Calculated properties

MgSiO3 (C2/m) | SevenNet-l3i5 (machine-learned potential) (remark: without LO-TO splitting) | top zone-centre optical mode: 974 cm^-1; vs observed: MgSiO3 (R-3): highest zone-centre phonon = 802 cm⁻¹ (powder, 293 K, Raman spectroscopy)
Pt3Se2Te4 (Cm) | SevenNet-l3i5 (machine-learned potential) (remark: without LO-TO splitting) | top zone-centre optical mode: 169 cm^-1
HfZr2N3 (C2/m) | PET-MAD-S 1.6 (machine-learned potential) (remark: without LO-TO splitting) | top zone-centre optical mode: 512 cm^-1
Fe3CoB2 (Fmm2) | PET-OMat-S (machine-learned potential) (remark: without LO-TO splitting) | top zone-centre optical mode: 541 cm^-1
ordered Ba0.5Sr0.5HfO3 (I-42m) | MACE-MPA-0 (machine-learned potential) (remark: without LO-TO splitting) | top zone-centre optical mode: 769 cm^-1
CdSiNSb (P3m1) | SevenNet-0 (machine-learned potential) (remark: without LO-TO splitting) | top zone-centre optical mode: 787 cm^-1
AuInTe2 (P3m1) | DFT-PBE (remark: without LO-TO splitting) | top zone-centre optical mode: 161 cm^-1
IrNiGeSi (Pmn21) | PET-OMat-S (machine-learned potential) (remark: without LO-TO splitting) | top zone-centre optical mode: 428 cm^-1